First-principles data

At the LAK level, B1 lead telluride shows an average volume per atom of 37.5 Å^3/atom. As measured, PbTe (Fm-3m) has a volume of 33.36 Å³/atom (120 K, diffraction). At the GGA-PBEsol level, Pb₂SiGe₃ (space group #8) shows a density of states N(E) averaged over approximately EF ± 0.2 eV of 0.106 states/eV per atom. According to GFN1-xTB (tight binding), InGaP2 (space group P3m1) (+2.4% biaxial strain in the (0001) plane) has an average volume per atom of 25.0 Å^3/atom. According to LDA, HfZrGe2O8 (space group Pmm2) has a calculated VBM–CBM gap of 0.90 eV.